{"formula": "CdI2", "case": "free-standing 2D crystal, +1% biaxial strain in its plane", "xc": "DFT-r2SCAN", "theoretical lowest direct bandgap [eV]": 3.122}
{"formula": "γ-CuI", "case": "-1.5% biaxial strain in the (111) plane", "xc": "PBEsol+D3", "theoretical lowest direct bandgap [eV]": 1.647, "measured": "unstrained CuI (F-43m): band gap = 3.0 eV (approximate)"}
{"formula": "HfZrS4", "sg": "No. 164", "case": "-0.8% biaxial strain in the (0001) plane", "xc": "HSEsol", "theoretical lowest direct bandgap [eV]": 2.292}
{"formula": "InGa2P3", "sg": "No. 44", "case": "on the lattice of InGa2As3", "xc": "DFT-r2SCAN", "theoretical lowest direct bandgap [eV]": 1.132}
{"formula": "SnSi4Ge5", "sg": "Imm2", "xc": "HSE06@PBE", "remark": "doubtful: the step to a band edge, which was taken from another method's bands, may not hold here", "theoretical lowest direct bandgap [eV]": 0.853}
{"formula": "InGaZnO4", "sg": "No. 160", "case": "+0.75% biaxial strain in the (0001) plane", "xc": "DFT-r2SCAN", "theoretical lowest direct bandgap [eV]": 1.761, "measured": "unstrained InGaZnO4 (R-3m): band gap = 3.5 eV (single crystal)"}
{"formula": "AlGaB2P4", "sg": "No. 111", "xc": "DFT (LDA)", "theoretical lowest direct bandgap [eV]": 0.626}
{"formula": "RuSe2", "sg": "No. 205", "xc": "DFT-HSE06", "theoretical lowest direct bandgap [eV]": 1.262}
{"formula": "WTe2", "case": "free-standing 2D crystal", "xc": "WC", "theoretical lowest direct bandgap [eV]": 1.228}
{"formula": "Ge5Si3", "sg": "No. 156", "xc": "GW (G0W0 from PBEsol)", "remark": "doubtful: the step to a band edge, which was taken from another method's bands, may not hold here", "theoretical lowest direct bandgap [eV]": 0.851}
{"formula": "tetragonal BaTiO3", "case": "-1% biaxial strain in the (100) plane", "xc": "r2SCAN+SOC", "theoretical lowest direct bandgap [eV]": 2.617, "measured": "unstrained BaTiO3 (P4mm): smallest direct gap = 3.05 eV (298 K, optical absorption)"}
{"formula": "BiSbTe3", "case": "sheet, -3% biaxial strain in its plane", "xc": "HSE06@PBE", "theoretical lowest direct bandgap [eV]": 1.378}
{"formula": "K2TaSbO6", "sg": "Fm-3m", "xc": "DFT-HSE06", "theoretical lowest direct bandgap [eV]": 4.309}
{"formula": "Sr2TiSnO6", "sg": "No. 123", "xc": "DFT-PBEsol", "theoretical lowest direct bandgap [eV]": 2.900}
{"formula": "Pb2SnHf3O9", "sg": "No. 123", "xc": "DFT-PBE", "theoretical lowest direct bandgap [eV]": 2.159}
{"formula": "Ga2TeSe", "sg": "No. 187", "case": "at 4 GPa", "xc": "PBE+D3(BJ)", "theoretical lowest direct bandgap [eV]": 0.401, "measured": "GaTe0.5Se0.5 (alloy, monoclinic, C2/m): band gap = 1.8 eV (nanostructure, photoluminescence)"}